{"compound": "Mo2PrCsO8", "space_group": "#49", "method": "DFT-HSE06", "density [g/cm³]": 4.68, "energy above competing phases [meV/atom]": -20}
{"compound": "SnAuAc", "space_group": "#186", "method": "r2SCAN+rVV10", "shear modulus [GPa]": 36.4, "Young's modulus [GPa]": 93.6}
{"compound": "Li3MnN2", "space_group": "Ibam", "method": "DFT-r2SCAN", "volume [Å³ per atom]": 9}
{"compound": "Ag4BiTa3O12", "space_group": "R-3", "method": "DFT-PBE", "density [g/cm³]": 8.92, "energy above competing phases [meV/atom]": 112, "cohesive energy [eV/atom]": 5.31, "states at Fermi level [per eV per atom]": 0.12}
{"compound": "NiMgGe", "space_group": "#63", "method": "DFT-r2SCAN", "net moment [μB per atom]": 0.0}
{"compound": "Pd4CoLa", "space_group": "#123", "method": "DFT-PBE", "largest atomic moment [μB]": 2.19, "magnetisation [T]": 0.00, "size of the spin polarisation at Fermi level [%]": 0.0, "lead of parallel spins over the best other order [meV per magnetic atom]": -1}
{"compound": "Al2BaS4", "space_group": "#82", "method": "DFT-PBE", "energy of formation [eV per atom]": -1.5}
{"compound": "Hf2Lu2O7 pyrochlore", "method": "r2SCANh", "calculated least direct gap [eV]": 4.07, "calculated band gap with spin-orbit coupling [eV]": 4.00, "density [g/cm³]": 9.80, "energy above competing phases [meV/atom]": 84, "measured": "Hf2Lu2O7 (disordered fluorite, Fm-3m): density 9.4 g/cm³ (approximate value)"}
{"compound": "RbCu2F6", "space_group": "I41/amd", "method": "r2SCAN+rVV10", "energy of formation [eV per atom]": -2.1}
{"compound": "TiK3Cl2F4", "space_group": "#123", "method": "r2SCAN+U", "volume [Å³ per atom]": 21}
{"compound": "Ni2Sr6O9", "space_group": "#87", "system": "pH: 7", "method": "a Pourbaix diagram (r2SCAN+U, with tabulated energies of ions and oxides)", "driving force to decompose in water at pH 7 and 1.23 V [eV per atom]": 0.74, "share of its atoms other than O and H that dissolve or leave as gas at pH 7 and 1.23 V [%]": 100, "volume of the solids with oxygen that it turns into at pH 7 and 1.23 V, over its own": 0.0}
{"compound": "AlNi2P2", "space_group": "#139", "method": "DFT-r2SCAN", "energy of formation [eV per atom]": -0.2}
{"compound": "cubic BaF2", "method": "a fit to the RPA's screening (on r2SCAN's bands)", "inverse range of the screening [Å⁻¹]": 1.39}
{"compound": "BaBe2B2O6", "space_group": "P42/nmc", "method": "DFT-r2SCAN", "volume [Å³ per atom]": 10, "measured": "BaBe2B2O6 (Fddd): volume 10.89 Å³/atom (diffraction)"}
{"compound": "WZnO4", "space_group": "#186", "method": "DFT-PBE", "density [g/cm³]": 3.28, "energy above competing phases [meV/atom]": -40, "cohesive energy [eV/atom]": 5.63, "measured": "WZnO4 (sanmartinite, P2/c): density 7.872 g/cm³ (X-ray density)"}
{"compound": "BeNbB", "space_group": "#194", "method": "DFT-PBEsol", "energy of formation [eV per atom]": -0.7}
{"compound": "SnMn2SeS3", "space_group": "#38", "method": "DFT-r2SCAN", "density [g/cm³]": 4.62, "energy above competing phases [meV/atom]": 37, "cohesive energy [eV/atom]": 3.82}
{"compound": "Os2LaRbO7", "space_group": "#123", "method": "DFT-r2SCAN", "energy of formation [eV per atom]": -1.8}
{"compound": "SnGeSeS", "space_group": "R3m", "method": "DFT-r2SCAN", "density [g/cm³]": 4.77, "energy above competing phases [meV/atom]": 60, "cohesive energy [eV/atom]": 3.47}
{"compound": "SrO", "space_group": "#156", "method": "DFT-r2SCAN", "net moment [μB per atom]": 0.0}
{"compound": "Ca2O3H2", "space_group": "#164", "method": "r2SCAN+rVV10", "energy of formation [eV per atom]": -2.4}
{"compound": "CuCeOSe", "space_group": "#129", "method": "DFT-PBE", "energy of formation [eV per atom]": -1.9}
{"compound": "Na2Ti3Cl8", "space_group": "R-3m", "method": "r2SCAN+U", "density [g/cm³]": 2.46, "energy above competing phases [meV/atom]": 4}
{"compound": "BiPd", "space_group": "#194", "method": "the learned potential PET-MAD, at its own relaxed structure and not DFT's", "volume in a learned potential, at its own relaxed structure [Å³ per atom]": 22.64, "formation energy in a learned potential, at its own relaxed structures [eV per atom]": -0.303, "energy above rivals in a learned potential, at its own relaxed structures [meV per atom]": -27, "measured": "volume 22.04 Å³/atom (diffraction)"}